| Formula | Space group | System | Method | Remark | Result | measured |
|---|---|---|---|---|---|---|
| cubic V6PtPd | Pm-3 | (001)-plane biaxial strain: -1.5% | MACE-MPA-0 (machine-learned potential) | - | strain energy Es 6.405 meV/atom; ⟨σ∥⟩ (tension positive) -5.143 GPa | - |
| tetragonal PdAgCu2 | P4/mmm | (001)-plane biaxial strain: -0.75% | DFT-PBEsol | - | lattice strain perpendicular to the (001) planes 1.302 % | - |
| trigonal AlNO4 | P3221 | - | DFT-PBEsol | - | cell volume per atom 9.8 A^3/atom | - |
| rhombohedral AlGaO3 | R3c | - | r²SCANh | - | calculated direct gap Eg,dir 5.717 eV | AlGaO3 (alloy, R-3c): band gap = 6.45 eV (film, XPS energy-loss onset) |
| Hf2Zr5N7 | C2/m | C2/m order with 33% unlike pairs | DFT-r2SCAN | - | cell volume per atom 11.9 A^3/atom | - |
| monoclinic Au4InSn | C2 | - | DFT-PBEsol | - | unit-cell edge length a 8.708 Å; b-axis lattice constant 4.918 Å; c-axis lattice parameter 6.423 Å; D_calc 14.60 g cm⁻³; avg. NN distance rNN 2.840 Å; ∠(a, c) of the conventional cell 122.3 ° | - |
| tetragonal InAlP2 | P-4m2 | (001)-plane biaxial strain: -1% | B3PW91 | - | calculated VBM–CBM gap 2.76 eV | Al0.5In0.5P (alloy, F-43m): smallest direct gap = 2.69 eV (film, 5 K) |
| SnSiO4 | I41md | -1.2% biaxial strain in the (001) plane | DFT-r2SCAN | - | calculated VBM–CBM gap 3.36 eV | - |
| cubic K2InBiI6 | Fm-3m | external pressure of 1.5 GPa | AM05 | - | cell volume per atom 45.1 A^3/atom | - |
| orthorhombic SnSi3O8 | Cmmm | - | DFT-PBEsol | - | calculated VBM–CBM gap 3.32 eV | - |
| tetragonal PtNi3AuZn3 | P-4m2 | - | DFT (LDA) | doubtful: it includes the strain energy of another functional's geometry | E_f -0.19 eV atom⁻¹ | - |
| rhombohedral ErCo12B6 | R-3m | - | DFT-PBE | - | unit-cell edge length a 9.370 Å; c-axis lattice parameter 7.385 Å | a = 9.438, c = 7.431 Å (SrNi12B6 type, 298 K) |
| NbMoCr2N2 | P4mm | - | PET-OMat-S (machine-learned potential) | - | compression modulus 291 GPa | - |
| monoclinic nickel phosphorus trisulfide | C2/m | - | DFT (LDA) | - | largest local spin magnetic moment μ_spin 0.923 μB | ordered moment = 1.05 μB (monoclinic layered honeycomb, for Ni, quoted from earlier experiment) |
| SnGe2SiO8 | C2/m | - | DFT (LDA) | doubtful: it includes the strain energy of another functional's geometry | E_f -2.25 eV atom⁻¹ | - |
| orthorhombic Mn6GaAl | Cmmm | (001)-plane biaxial strain: +2.4% | DFT-PBEsol | - | cell volume per atom 12.4 A^3/atom | - |
| monoclinic HfSnSi2O8 | P2 | (010) plane strained biaxially by +2%, remaining dimensions unchanged | DFT (LDA) | - | calculated VBM–CBM gap 2.90 eV | - |
| cubic Zn4SnSiO8 | F-43m | - | DFT-PBE | without LO-TO splitting | highest phonon wavenumber at q = 0 (without LO–TO splitting) 722 cm-1 | - |
| rhombohedral InAlN2 | R3m | - | PBE0@PBE | - | calculated direct gap Eg,dir 2.369 eV | Al0.5In0.5N (alloy, wurtzite, P63mc): optical gap = 2.56 eV (film, sputtered on sapphire, degenerate n-type 10^20-10^21 cm-3, Burstein-Moss shifted) |
| hexagonal WMoS4 | P-6m2 | (0001)-plane biaxial strain: +3% | PBE0@PBE | - | calculated direct gap Eg,dir 2.395 eV | unstrained Mo0.5W0.5S2 (alloy, 2H, P63/mmc): smallest direct gap = 1.94 eV (80 K, reflectance spectroscopy) |
| tetragonal cupric oxide | P42/mmc | external pressure of 8 GPa | TPSS | - | electronic density of states near the Fermi level (within about 0.2 eV) 0.545 states/eV per atom; ⟨vF⟩ 3.064 10⁵ m/s | - |
| hcp lithium | P63/mmc | sheared by +1.8% between the [11-20] and [1-100] axes | PET-OMat-S (machine-learned potential) | - | softest optical mode frequency at q = 0 (negative if unstable) 105.0 cm-1 | - |
| trigonal ZrSi3C4 | P3m1 | - | DFT-PBEsol | - | effective mass of electrons 0.23 m_e | - |
| rhombohedral Al2TeSe | R3m | - | DFT (LDA) | - | cell volume per atom 26.9 A^3/atom | - |